DFT results

According to PET-OMat-S (machine-learned potential), Co7Ga [Fm-3m] has an atomic volume of 11 Å3/atom.
At the DFT-LDA level, tetragonal Cu2Mg3Pt [#123] shows a DOS within ~0.2 eV of EF of 0.316 states/eV per atom.
According to r2SCAN+rVV10, tetragonal CoRuSc4 [#97] has a ΔHf of -0.3 eV/atom.
At the PET-OMat-S (machine-learned potential) level, Mg3VO4 [P2/c] (-3.6% biaxial strain in the (100) plane, other dimensions held) shows a minimum optical phonon frequency ω_min at the Γ point (imaginary modes negative) of 247.9 cm-1.
According to r²SCAN, rhombohedral Lu2O6TiZn [#148] has a static dielectric constant of 33.
According to PET-OMat-S (machine-learned potential), cubic CsHgRbTe [#216] has a longitudinal wave speed cL in a polycrystal of 1.984 km s⁻¹, a shear sound speed (polycrystalline) of 1.156 km s⁻¹ and a Debye temperature (elastic) of 107.5 K.
According to PBEsol+DMFT, monoclinic Br2F2K2Ni [#12] has a calculated VBM–CBM gap of 5.0 eV.
At the r²SCAN level, Cu3GeN [Pm-3m] shows a DOS within ~0.2 eV of EF of 0.441 states/eV per atom.
At the HSE06+D3(BJ) level, trigonal H2SSeSr [#156] shows a calculated VBM–CBM gap of 4.0 eV.
According to PET-OMAD-S (machine-learned potential), quartz-type germanium(IV) oxide (under biaxial strain of +1.5% in the (0001) plane) has an E_strain of 1.227 meV per atom and a mean biaxial stress (tension positive) of 0.948 GPa.
At the r²SCAN level, Ag4C2S5O [P1] shows a ΔHf of -0.1 eV/atom.
According to HSE06+D3, monoclinic PS [#15] (at 1 GPa) has a lattice parameter a of 9.669 Å, a lattice constant b of 8.778 Å, a c lattice constant of 8.693 Å, a calculated density of 2.336 g/cm^3, an avg. NN distance rNN of 2.093 Å and a shortest P–X distance (X in the first shell) of 2.090 Å. When PS (α, C2/c) at ambient pressure is measured, the density is 2.22 g/cm³ (290 K, monoclinic). When PS (C2/c) is measured, a = 9.771, b = 9.047, c = 8.746 Å (X-ray diffraction, on the paper's own axes).
At the r²SCAN level, tetragonal Cu4MgP2 [#136] (under biaxial strain of -2.4% in the (001) plane) shows a lattice parameter a of 6.947 Å, a c lattice constant of 3.831 Å, a calculated density of 6.116 g/cm^3, an avg. NN distance rNN of 2.320 Å, a shortest Mg–X distance (X in the first shell) of 2.651 Å and a distance from magnesium to the furthest atom in its first coordination sphere of 3.146 Å.
According to r²SCAN, orthorhombic AsGaInSb [#25] (under uniaxial strain of -4.5% in the [100] direction) has an E_strain of 15.48 meV per atom and a uniaxial stress (tension positive) of -3.756 GPa.
According to GGA-PBEsol, Cs2SeSO5 [P1] has an atomic volume of 24 Å3/atom.
According to GGA-PBEsol, Al3InS4Se2 [Cm] has a static dielectric constant of 8.